Task: estimate the r2SCAN+D4 result for As2I3P5 (space group Cm, monoclinic) (at 8 GPa).
Answer: DOS within ~0.2 eV of EF 0.321 states/eV per atom

Q: What does DFT (PBE) give for Ta3WC4 (space group C2/m) (-3% biaxial strain in the (001) plane)?
A: The DOS within ~0.2 eV of EF is 0.289 states/eV per atom, the strain energy per atom is 48.75 meV/atom and the mean in-plane stress σ∥ (positive = tensile) is -23.93 GPa.

Q: What does DFT (PBE) give for GeMo (space group P213, cubic)?
A: The DOS within ~0.2 eV of EF is 0.756 states/eV per atom.

Task: estimate the PBEsol+SOC result for NaCl-type tin monophosphide.
Answer: DOS within ~0.2 eV of EF 0.323 states/eV per atom and Fermi velocity averaged over the Fermi surface 13.94 10⁵ m/s

Q: What does DFT (PBEsol) give for ordered Ba0.5Ca0.5NbO3 (space group P4/mmm, tetragonal) (-3% biaxial strain in the (001) plane)?
A: The DOS within ~0.2 eV of EF is 0.240 states/eV per atom, the strain energy per atom is 32.44 meV/atom and the mean in-plane stress σ∥ (positive = tensile) is -14.40 GPa.

Task: estimate the rSCAN result for ordered TiSi0.75Ge0.25 (space group P2/m, monoclinic).
Answer: DOS within ~0.2 eV of EF 0.477 states/eV per atom

Task: estimate the DFT (PBEsol) result for MnBi (manganese bismuthide) (space group P63/mmc, hexagonal).
Answer: DOS within ~0.2 eV of EF 0.495 states/eV per atom, Fermi velocity averaged over the Fermi surface 5.279 10⁵ m/s, spin polarization near EF 1.72 % and largest local spin magnetic moment μ_spin 3.450 μ_B
In the lab, it shows an ordered moment of 3.5 μB (single crystal, for Mn, 300 K, single-crystal neutron diffraction).

Q: What does DFT (PBE) give for BiGeInS4 (space group I-4m2, tetragonal)?
A: The DOS within ~0.2 eV of EF is 0.118 states/eV per atom.

Task: estimate the revPBE result for B4CoFeMo4 (space group P4/m, tetragonal) (+2% biaxial strain in the (110) plane).
Answer: DOS within ~0.2 eV of EF 0.577 states/eV per atom, spin polarization near EF -10.61 % and largest local spin magnetic moment μ_spin 1.955 μ_B

Q: What does rSCAN give for monteponite (cadmium monoxide) (remark: doubtful)?
A: The DOS within ~0.2 eV of EF is 0.016 states/eV per atom.

Task: estimate the DFT (PBE) result for Al2AsInN2 (space group Imm2, orthorhombic).
Answer: DOS within ~0.2 eV of EF 0.146 states/eV per atom

Q: What does DFT (PBEsol) give for PdNi3Ge2Si2 (space group Pm) (-1.5% biaxial strain in the (001) plane)?
A: The DOS within ~0.2 eV of EF is 0.295 states/eV per atom, the strain energy per atom is 5.471 meV/atom and the mean in-plane stress σ∥ (positive = tensile) is -4.236 GPa.

Task: estimate the AM05 result for MoAg (space group Cmmm) (+1.5% shear strain between [010] and [100]).
Answer: DOS within ~0.2 eV of EF 0.676 states/eV per atom, Fermi velocity averaged over the Fermi surface 5.631 10⁵ m/s, strain energy per atom 1.530 meV/atom and shear stress τ 2.098 GPa

Task: estimate the r2SCAN+rVV10 result for C2VZr (space group C2/m, monoclinic) (+1.6% uniaxial strain along [100]).
Answer: DOS within ~0.2 eV of EF 0.427 states/eV per atom

Task: estimate the DFT (PBE) result for CdIn2O6Si (space group P4/mmm, tetragonal) (at 16 GPa).
Answer: DOS within ~0.2 eV of EF 0.205 states/eV per atom

Q: What does DFT (PBEsol) give for Au3Bi2Sn (space group C2/m) (remark: doubtful)?
A: The DOS within ~0.2 eV of EF is 0.389 states/eV per atom.

Task: estimate the DFT-LDA result for PtNi3Zn4 (space group R3) (on the lattice of PtNi3Al4).
Answer: DOS within ~0.2 eV of EF 0.525 states/eV per atom

Task: estimate the LAK result for AlH6NbZr2 (space group Amm2, orthorhombic) (at 1.5 GPa).
Answer: DOS within ~0.2 eV of EF 0.257 states/eV per atom

Task: estimate the DFT (PBEsol) result for CdCu6Li (space group P4/mmm, tetragonal).
Answer: DOS within ~0.2 eV of EF 0.317 states/eV per atom

Task: estimate the LAK result for N2TaTi (space group P-3m1, trigonal) (at 15 GPa).
Answer: DOS within ~0.2 eV of EF 0.496 states/eV per atom and Fermi velocity averaged over the Fermi surface 3.799 10⁵ m/s

Task: estimate the DFT (PBE) result for HfVN2 (space group P4/mmm).
Answer: DOS within ~0.2 eV of EF 0.698 states/eV per atom, Fermi velocity averaged over the Fermi surface 4.044 10⁵ m/s, spin polarization near EF 42.27 % and largest local spin magnetic moment μ_spin 1.003 μ_B

Q: What does WC give for N2NbV (space group P3m1, trigonal) (+1% biaxial strain in the (0001) plane, other dimensions held)?
A: The DOS within ~0.2 eV of EF is 0.408 states/eV per atom.

Task: estimate the DFT (PBE) result for AgCo (space group R-3m, rhombohedral) (on the lattice of RhCo).
Answer: DOS within ~0.2 eV of EF 1.078 states/eV per atom, Fermi velocity averaged over the Fermi surface 3.301 10⁵ m/s, spin polarization near EF -73.83 % and largest local spin magnetic moment μ_spin 1.656 μ_B

Q: What does DFT (PBEsol) give for cubic SrMoO3 (space group Pm-3m)?
A: The DOS within ~0.2 eV of EF is 0.347 states/eV per atom.

Task: estimate the DFT (PBEsol) result for K4Cd2CS2 (space group P4/mmm).
Answer: DOS within ~0.2 eV of EF 0.509 states/eV per atom

Task: estimate the DFT (PBEsol) result for Fe2PtNi (space group Pmmm).
Answer: DOS within ~0.2 eV of EF 0.620 states/eV per atom, Fermi velocity averaged over the Fermi surface 4.206 10⁵ m/s, spin polarization near EF -44.71 % and largest local spin magnetic moment μ_spin 2.725 μ_B

Task: estimate the r2SCAN+D3(BJ) result for RbC8 (rubidium graphite) (space group P6/mmm, hexagonal) (+3% biaxial strain in the (0001) plane, other dimensions held).
Answer: DOS within ~0.2 eV of EF 0.242 states/eV per atom

Q: What does PW91 give for HoRu2Ge2 (space group I4/mmm)?
A: The DOS within ~0.2 eV of EF is 3.966 states/eV per atom, the spin polarization near EF is -86.01 % and the largest local spin magnetic moment μ_spin is 3.590 μ_B.
Experiment gives HoRu2Ge2 (I4/mmm) an ordered moment of 6.6 μB (for Ho).

Task: estimate the DFT (PBE) result for HfN3Zr2 (space group Immm, orthorhombic).
Answer: DOS within ~0.2 eV of EF 0.325 states/eV per atom

Task: estimate the DFT (PBEsol) result for YNi2B2C (yttrium nickel borocarbide) (space group I4/mmm, tetragonal) (+2% biaxial strain in the (001) plane).
Answer: DOS within ~0.2 eV of EF 0.440 states/eV per atom

Task: estimate the optB86b-vdW result for ZrCr2N3 (space group P-3m1).
Answer: DOS within ~0.2 eV of EF 0.358 states/eV per atom, spin polarization near EF 11.91 % and largest local spin magnetic moment μ_spin 2.392 μ_B

Q: What does DFT (PBE) give for InSb (indium monoantimonide) (space group P-6m2, hexagonal)?
A: The DOS within ~0.2 eV of EF is 0.506 states/eV per atom.